Compound; Symmetry; measured; Functional; Remark; Result
MnCrOs2O5F3; Pmn21; -; r²SCAN; -; "shear modulus of elasticity 71 GPa; Young's modulus E 187 GPa"
strontium gadolinium aluminum oxide SrGd2Al2O7; I4/mmm, no. 139; -; r²SCAN; -; "crystallographic density Dx 6.96 g/cm³; energy above the lowest-energy combination of other phases -20 meV/atom; cohesive energy of the solid 6.59 eV per atom"
BaFe2Sb2; I4/mmm; -; r2SCAN+rVV10; -; "maximum magnetic moment on an individual atom 3.02 μ_B; saturation magnetization 0.00 T; magnitude of the spin polarisation of the Fermi-level density of states 0.0 %; lowest energy among non-FM spin configurations, referenced to FM -216.9 meV per magnetic atom"
NbSeI3; P2/c, no. 13; -; HSE06; -; theoretical smallest direct gap 1.58 eV
NaLiSiO3; Cc, no. 9; -; r²SCAN; -; bulk elastic modulus 74 GPa
B2 AgCl; -; AgCl (Fm-3m): density = 5.56 g/cm³ (single crystal, 293 K), cohesive energy = 2.758 eV per atom (298 K); r²SCAN; -; "crystallographic density Dx 6.08 g/cm³; energy above the lowest-energy combination of other phases 122 meV/atom; cohesive energy of the solid 2.60 eV per atom"
potassium calcium yttrium selenide K2CaY2Se5; R3m, no. 160; -; r2SCAN+rVV10; -; "crystallographic density Dx 4.06 g/cm³; energy above the lowest-energy combination of other phases 45 meV/atom; cohesive energy of the solid 4.70 eV per atom"
silver cadmium gallium telluride AgCd2GaTe4; I-42m, no. 121; -; HSE06; -; "theoretical smallest direct gap 1.34 eV; crystallographic density Dx 5.72 g/cm³"
Cs2ZnSiO4; Cmc2_1, no. 36; -; r²SCAN; -; ΔHf -2.30 eV per atom
magnesium gallium tantalum oxide Mg2GaTaO6; R3, no. 146; -; HSE06; -; ΔHf -2.66 eV per atom
rubidium lanthanum tantalum oxide Rb3La2Ta3O12; R3m, no. 160; -; r²SCAN; -; net magnetization 0.00 Bohr magnetons per atom
yttrium iron zinc silicide Y2Fe2ZnSi3; Amm2, no. 38; -; r²SCAN; -; atomic volume 17.0 A^3/atom
BeSe; P63mc; -; HSEsol; -; ΔHf -0.96 eV per atom
chromium rhenium oxide Cr2ReO6; P4_2/mnm, no. 136; ordered moment = 1.63 μB (for Cr, 2 K, neutron powder diffraction); r2SCAN+U; -; "maximum magnetic moment on an individual atom 2.43 μ_B; saturation magnetization 0.88 T; lowest energy among non-FM spin configurations, referenced to FM 6.5 meV per magnetic atom"
promethium lutetium oxide Pm4Lu2O9; Cm, no. 8; -; r²SCAN; -; crystallographic density Dx 8.17 g/cm³
PbGe2O6; P-31m, no. 162; -; HSEsol; -; "theoretical smallest direct gap 2.14 eV; theoretical band gap with SOC 2.07 eV; crystallographic density Dx 7.93 g/cm³; energy above the lowest-energy combination of other phases 7 meV/atom"
YCo2Ru2B4; Pmmn; -; r²SCAN; -; "maximum magnetic moment on an individual atom 0.49 μ_B; saturation magnetization 0.11 T; magnitude of the spin polarisation of the Fermi-level density of states 69 %; lowest energy among non-FM spin configurations, referenced to FM 6 meV per magnetic atom"
chalcopyrite MgSiN2; I-42d; -; r2SCANh; -; ΔHf -1.35 eV per atom
rubidium indium sulfide RbInS2; I4/mcm, no. 140; -; an optimally tuned hybrid with spin-orbit coupling; -; theoretical energy band gap 3.95 eV
NaHgVO4; Cmcm; -; r²SCAN; -; ΔHf -1.90 eV per atom
cesium ruthenium arsenide CsRu2As2; I4/mmm, no. 139; -; r²SCAN; -; atomic volume 24.4 A^3/atom
Sr2Eu2Sb2O; I4/mmm, no. 139; -; r²SCAN; the magnetic order is undecided; net magnetization 2.00 Bohr magnetons per atom
NH4VCl3; C222_1, no. 20; -; r2SCAN+rVV10; -; ΔHf -1.05 eV per atom
cesium yttrium iron oxide Cs3YFe2O6; P-3m1, no. 164; -; r2SCAN+U; -; "crystallographic density Dx 4.43 g/cm³; energy above the lowest-energy combination of other phases 200 meV/atom"